Computed values

compound; symmetry; case; measured; method; remark; result
monoclinic MgSn5O6; Cm, monoclinic; [010] axis strained uniaxially by +2.4%; -; r²SCAN; -; calculated energy band gap 1.22 eV
orthorhombic Fe2CoPt; Cmmm, orthorhombic; using the Fe2CoNi cell parameters; -; TPSS; -; calculated energy band gap 0.00 eV
In2AlGaS6; R3; -; -; HSE06@PBE; -; calculated minimum vertical band gap 2.104 eV
monoclinic ordered MgGe0.5Si0.5N2; Pc, monoclinic; [100] axis strained uniaxially by +1.2%; -; GGA-PBEsol; -; volume 11.3 Å³/atom
orthorhombic BaO2; Pnma, orthorhombic; -; -; LAK; doubtful; conduction-band effective mass 1.67 m₀
Ru2Co5Ge2Si2; P3m1; -; -; MACE-MPA-0 (machine-learned potential); -; bulk elastic modulus 186 GPa
tetragonal ZrSiS; P4/nmm, tetragonal; +1.6% equibiaxial strain in (110); "unstrained ZrSiS (tetragonal layered, P4/nmm): a = 3.544, c = 8.055 Å (powder XRD); unstrained ZrSiS (tetragonal, P4/nmm): density 4.91 g/cm³ (directly measured density)"; GGA-PBEsol; -; "cell parameter a 3.533 angstrom; c 8.170 angstrom; density ρ 4.931 g/cm3; mean NN distance 2.576 angstrom; shortest S–X distance (X in the first shell) 2.628 angstrom; distance from S to its farthest first-shell neighbor 2.883 angstrom"
double perovskite Ba2ScNbO6; Fm-3m, cubic; -; -; PET-OMat-S (machine-learned potential); -; frequency of the lowest Γ-point optical mode (negative values denote imaginary frequencies) 97.07 cm⁻¹
HfTa2N3; P-3m1; -; -; GGA-PBE; -; volume 11.0 Å³/atom
trigonal ordered Ga0.5Al0.5N; P3m1, trigonal; P3m1 ordering, 50% unlike pairs; -; PBE+D3; -; relative energy taking the P3m1 atomic ordering with 17% unlike-species pairs as zero 0.120 meV/atom
monoclinic LaScTa2O8; Cm, monoclinic; uniaxially strained by +1.5% along [001], zero transverse strain; -; GGA-PBE; -; calculated energy band gap 3.41 eV
orthorhombic GeSi2O6; C222, orthorhombic; pressure: 8 GPa; -; GGA-PBE; -; volume 13.9 Å³/atom